Simulation summary

Calculations on Co5O4(AsO4)2 in P-1, No. 2 with r2SCAN+U yield a density of 5.00 g/cm³ and an energy above competing phases of 86 meV/atom.

Calculations on SbBO3 in Cc, No. 9 with r2SCAN+D4 yield a magnetic moment of 0.0 μB/atom.

With DFT-PBE, we obtain for β-LiAl in Fd-3m, No. 227 a shear modulus of 33 GPa and a Young's modulus of 81 GPa.

Calculations on Na3RhH4 in I4/mmm (gap: HSE06, wavelength: 589, thickness: 500) with r2SCAN with independent particles and HSE06's gap yield an electronic permittivity by independent particles of 5.09.

Calculations on HfMnSb2 in P-3m1 with r2SCAN+rVV10 yield a density of 8.60 g/cm³, an energy above competing phases of -3 meV/atom, a cohesive energy of 4.38 eV/atom and a states at Fermi level of 0.38 per eV per atom.

With DFT-PBE, we obtain for Mg3Ti2B10 in Cmmm a volume of 9 Å³/atom.

With r2SCAN+U, we obtain for SrLu2O4 in Fd-3m, No. 227 a formation energy of -3.7 eV/atom.

As measured, Tl2Cu2SnS4 (Ibam) has a volume of 22.58 Å³/atom (175 K, diffraction). Calculations on Tl2Cu2SnS4 in C222, No. 21 with HSEsol yield a volume of 23 Å³/atom.

Calculations on Ir2P2SeS in P21 with DFT (r2SCAN) yield a volume of 16 Å³/atom.

With r2SCAN+rVV10, we obtain for ScSbSe2S in Pnma, No. 62 a density of 4.69 g/cm³ and a cohesive energy of 4.25 eV/atom.

With DFT (r2SCAN), we obtain for Sc(CN2)F in P2/m a magnetic moment of 0.0 μB/atom.

With r2SCAN+U, we obtain for FeTiF6 in P-1, No. 2 a magnetic moment of 0.0 μB/atom.